{"formula": "In₂Ca₃O₆", "sg": "I4/mmm, #139", "xc": "HSE06 hybrid DFT", "electron band mass [mₑ]": 0.34}
{"formula": "Cu₄W₃NbTi₄", "sg": "P1̄, #2", "case": "10 GPa", "xc": "r2SCAN meta-GGA", "first-shell Nb bond distance (max.) [Å]": 3.134, "dilatation ΔV/V [%]": -4.878}
{"formula": "PdAuPt₄Co₂", "sg": "P4mm, #99", "xc": "EAM (force field)", "cell volume per atom [Å³ per atom]": 14.1}
{"formula": "WTa₂O₈", "sg": "Cm, #8", "xc": "DFT (PBEsol)", "formation energy from the elements [eV/atom]": -2.61}
{"formula": "trigonal barium disilicide", "case": "uniaxial [11̄00] strain of -2%", "xc": "HSE06 hybrid DFT", "density of electronic states g(E) within roughly 0.2 eV on either side of the Fermi level [states/eV per atom]": 0.205, "average Fermi velocity [10⁵ m/s]": 6.719}
{"formula": "BaAs₃", "sg": "C2/m, #12", "case": "uniaxial [001] strain of -2%", "xc": "r2SCAN-L", "calculated bandgap energy [eV]": 0.00}
{"formula": "TaNbSe", "sg": "I4mm", "xc": "HSE03", "calculated bandgap energy [eV]": 0.00}
{"formula": "Zn₄CdS₂Se₃", "sg": "R3m, #160", "case": "+2.4% equibiaxial strain in (0001)", "xc": "optPBE-vdW", "calculated lowest direct band-gap energy E_dir [eV]": 1.099}
{"formula": "VMo₂Si₂", "sg": "P4/mbm, #127", "case": "-2.4% equibiaxial strain in (001)", "xc": "r2SCAN meta-GGA", "density of electronic states g(E) within roughly 0.2 eV on either side of the Fermi level [states/eV per atom]": 0.728, "strain energy E_s [meV/atom]": 16.30, "average in-plane stress (tensile positive) [GPa]": -7.924}
{"formula": "VC", "sg": "P-6m2", "xc": "SCAN", "density of electronic states g(E) within roughly 0.2 eV on either side of the Fermi level [states/eV per atom]": 0.349, "average Fermi velocity [10⁵ m/s]": 3.785, "spin polarisation of the electronic states near the Fermi level [%]": 9.70, "largest local magnetic moment (spin contribution) [Bohr magnetons]": 0.793}
{"formula": "Ni₇Mn", "sg": "R3̄m, #166", "xc": "PBEsol+DMFT", "maximum long-time d-shell magnetic moment in the paramagnetic phase [Bohr magnetons]": 3.516, "maximum short-time (τ = 0) d-shell moment [Bohr magnetons]": 3.675}
{"formula": "RuCu2", "sg": "P-3m1", "xc": "r2SCAN meta-GGA", "mass per unit volume [g cm⁻³]": 10.17, "average nearest-neighbor distance ⟨d_NN⟩ [Å]": 2.551, "lattice parameter along the a axis [Å]": 2.601, "unit-cell edge length c [Å]": 6.363, "Ru-site bond length averaged over the 12 nearest neighbours [Å]": 2.618}
{"formula": "Hf2CN", "sg": "C2/m", "xc": "r2SCAN meta-GGA", "Hf-site bond length averaged over the 6 nearest neighbours [Å]": 2.287}
{"formula": "Mo₄WSi₃", "sg": "I4/mcm, #140", "case": "[100], [001] shear strain component = +1.5%", "xc": "r2SCAN meta-GGA", "density of electronic states g(E) within roughly 0.4 eV on either side of the Fermi level [states/eV per atom]": 0.616, "strain energy E_s [meV/atom]": 1.107, "shear stress τ [GPa]": 1.664}
{"formula": "Zr2AlB", "sg": "R-3m", "xc": "PBEsol+SOC", "formation energy from the elements [eV/atom]": -0.38}
{"formula": "VSr₃N₃", "sg": "Cmcm, #63", "case": "constrained to the Sr₃NbN₃ lattice", "xc": "HSE06 hybrid DFT", "average nearest-neighbor distance ⟨d_NN⟩ [Å]": 2.177, "V-site bond length averaged over the 3 nearest neighbours [Å]": 1.820}
{"formula": "tetragonal germanium(IV) sulfide", "sg": "I4̄2d, #122", "xc": "WC", "VRH shear modulus G [GPa]": 15.71, "Hill Young's modulus E_H [GPa]": 38.18, "elastic stiffness coefficient c11 [GPa]": 41.75, "elastic stiffness coefficient c12 [GPa]": -0.74, "elastic stiffness coefficient c13 [GPa]": 25.45, "experiment": "GeS2 (amorphous): shear modulus = 6.06 GPa (glass, listed for glass transition range), Young's modulus = 20 GPa"}
{"formula": "Bi₂PbLa", "sg": "P4/mmm, #123", "xc": "DFT-LDA", "bulk modulus B [GPa]": 61}
{"formula": "ordered In₀.₈Ga₀.₂N", "sg": "I4̄, #82", "case": "+1.2% equibiaxial strain in (001)", "xc": "SOGGA11", "remark": "doubtful: the gap is so narrow that the bands may be crossed or inverted", "calculated bandgap energy [eV]": 0.02, "experiment": "In0.8Ga0.2N (alloy, P63mc): band gap = 0.98 eV (film, 10 K, photoluminescence)"}
{"formula": "CuAgCs₂Br₆", "sg": "I4/mmm, #139", "case": "+3% equibiaxial strain in (001)", "xc": "DFT (PBEsol)", "cell volume per atom [Å³ per atom]": 31.7}
{"formula": "CrZr₆", "sg": "R3̄, #148", "xc": "PET-OMat-S (machine-learned potential)", "lowest Γ-point phonon frequency excluding acoustic modes (imaginary reported as negative) [cm-1]": 67.60}
{"formula": "NiCr₄Ta₅", "sg": "P4/mmm, #123", "xc": "r2SCAN meta-GGA", "density of electronic states g(E) within roughly 0.2 eV on either side of the Fermi level [states/eV per atom]": 0.940}
{"formula": "Pt₂ZrSSe₅", "sg": "P3m1, #156", "xc": "DFT-LDA", "density of electronic states g(E) within roughly 0.2 eV on either side of the Fermi level [states/eV per atom]": 0.146}
{"formula": "Cu₄KRbCl₄I₂", "sg": "Pm, #6", "xc": "SG4", "remark": "doubtful", "hole eff. mass (directional harmonic avg.) [mₑ]": 2.721}
{"formula": "MgSb₄O₈", "sg": "P1̄, #2", "case": "constrained to the MgBi₄O₈ lattice", "xc": "WC", "electron band mass [mₑ]": 0.94}
{"formula": "18R-SnSe2", "sg": "R-3m", "xc": "rev-vdW-DF2", "calculated lowest direct band-gap energy E_dir [eV]": 0.656, "experiment": "SnSe2 (CdI2 type, P-3m1): smallest direct gap = 1.62 eV (single crystal, 300 K, forbidden direct transitions, optical absorption edge)"}
{"formula": "ZrTiS₂Se₂", "sg": "P3̄m1, #164", "xc": "r2SCAN+rVV10", "mass per unit volume [g cm⁻³]": 4.475, "average nearest-neighbor distance ⟨d_NN⟩ [Å]": 2.563, "lattice parameter along the a axis [Å]": 3.608, "unit-cell edge length c [Å]": 11.89, "Zr-site bond length averaged over the 6 nearest neighbours [Å]": 2.657}
{"formula": "Li₂Cu₂Pd", "sg": "R3̄m, #166", "case": "constrained to the PdCu₂Zn₂ lattice", "xc": "DFT (PBEsol)", "density of electronic states g(E) within roughly 0.2 eV on either side of the Fermi level [states/eV per atom]": 0.266}
{"formula": "PbLa₂I₂", "sg": "R3̄m, #166", "case": "+1% equibiaxial strain in (001)", "xc": "PBEsol+D3(BJ)", "hole eff. mass (directional harmonic avg.) [mₑ]": 0.572}
{"formula": "luzonite (Cu₃AsS₄)", "case": "+2.4% equibiaxial strain in (100)", "xc": "HSE06 hybrid DFT", "remark": "doubtful", "calculated bandgap energy [eV]": 0.66, "experiment": "unstrained Cu3AsS4 (I-42m): band gap = 1.2 eV"}
{"formula": "TiSHBr", "sg": "R3m, #160", "xc": "DFT-LDA", "electron band mass [mₑ]": 1.30}
{"formula": "Zn₃Pt₂Sr", "sg": "P6/mmm, #191", "xc": "PET-OMat-S (machine-learned potential)", "cell volume per atom [Å³ per atom]": 18.9}